Calculated properties

intermetallic La6Rh3Pd (P21/m, monoclinic) was studied in DFT (r2SCAN), where its states at the Fermi level per eV per atom of its element (La 5d) equals 0.84, its states at the Fermi level per eV per atom of its element (La 4f) equals 0.078, its states at the Fermi level per eV per atom of its element (Rh 4d) equals 0.13 and its states at the Fermi level per eV per atom of its element (Pd 4d) equals 0.10.
Within DFT (r2SCAN), the tantalum molybdenum gallium carbide Ta2Mo4Ga3C3 (C2/c, monoclinic) is found to have a states at the Fermi level per eV per atom of its element (Ta 5d) of 0.65, a states at the Fermi level per eV per atom of its element (Mo 4d) of 1.20, a states at the Fermi level per eV per atom of its element (Ga 4s) of 0.057, a states at the Fermi level per eV per atom of its element (Ga 4p) of 0.18 and a states at the Fermi level per eV per atom of its element (C 2p) of 0.13.
Within DFT (r2SCAN), the europium nickel boride Eu3Ni13B2 (P6/mmm, hexagonal) is found to have a formation energy of -0.2 eV per atom.
Within r2SCAN + spin-orbit coupling, strontium amide (I41/amd, tetragonal) is found to have a valence spin splitting of 0.00 meV, a valence spin splitting coefficient α of 0.00 eV Å, a conduction spin splitting of 0.00 meV and a conduction spin splitting coefficient α of 0.00 eV Å.
AsPd4Sb3Sr2 (P-4m2, tetragonal) was studied in hybrid DFT (HSE06), where its computed band gap with spin-orbit coupling equals 0.00 eV.
Experimentally, ThO2 (Fm-3m) has a refractive index of 2.2 (thorianite, at 589 nm) and an electronic permittivity of 4.7 (295 K, infrared ellipsometry). thorium dioxide (Fm-3m, cubic) was studied in r2SCAN shifted to the HSE06 gap, where its refractive index at long wavelengths equals 2.04, its electronic permittivity equals 4.17, its refractive index at 589 nm equals 2.07, its Abbe number equals 50, its onset of direct absorption at 1 per μm equals 6.35 eV and its computed onset above band gap equals 0.23 eV.
Within DFT (r2SCAN), the barium osmium antimonide BaOs4Sb12 (Im-3, cubic) is found to have a shear modulus of 58.1 GPa, a Young's modulus of 147 GPa, a Poisson ratio of 0.27, a density of 9.43 g/cm³, a hydrostatic bulk modulus of 107 GPa and a universal anisotropy index of 0.31.
Within DFT (r2SCAN), Mg2Ga5 (C2/m) is found to have an electrons per atom (filled shells, Ga 4s) of 1.3, a band centre from the Fermi level (filled shells, Ga 4s) of -5.63 eV, an electrons per atom (filled shells, Ga 4p) of 2.2 and a band centre from the Fermi level (filled shells, Ga 4p) of -3.83 eV.